Si2P2O (space group Cmc21), +1% biaxial strain in the (001) plane | MACE-MPA-0 (machine-learned potential) | mean atomic volume 19.2 A^3/atom
zinc-blende ZnS | PET-OMAD-S+D3(BJ) (machine-learned potential) | mean atomic volume 18.7 A^3/atom [observed: volume 19.78 Å³/atom (diffraction)]
antifluorite dipotassium selenide (space group Fm$\bar{3}$m) | DFT-PBE | mean atomic volume 38.8 A^3/atom [observed: volume 37.69 Å³/atom (diffraction)]
TaSiCSn (space group Pmm2), at 10 GPa | DFT-PBE | mean atomic volume 15.9 A^3/atom
scandium(III) oxide (space group P$\bar{4}$m2) | PET-OMat-S (machine-learned potential) | mean atomic volume 13.1 A^3/atom [observed: Sc2O3 (Ia-3): volume 11.96 Å³/atom (diffraction)]
CdZn$_{5}$S$_{3}$Se$_{3}$ (space group Cm) | DFT (LDA) | mean atomic volume 21.0 A^3/atom
SiSn (space group Pm) | PET-OMAD-S (machine-learned potential) | mean atomic volume 26.7 A^3/atom
In$_{2}$TeS (space group Fmmm), biaxially strained by +1% in the (100) plane | DFT-r2SCAN | mean atomic volume 30.7 A^3/atom